{"formula": "CdSe", "sg": "P4_2/mnm", "xc": "WC", "volume [Å³/atom]": 30.3, "expt.": "CdSe (P63mc): volume 28.05 Å³/atom (diffraction)"}
{"formula": "GaCd2LiS4", "sg": "I-42m", "xc": "AM05", "volume [Å³/atom]": 22.6}
{"formula": "GaB2P3", "sg": "P3m1", "xc": "LAK", "volume [Å³/atom]": 14.7}
{"formula": "CdMg2C3N6", "sg": "C2/m", "xc": "GGA-PBEsol", "volume [Å³/atom]": 11.5}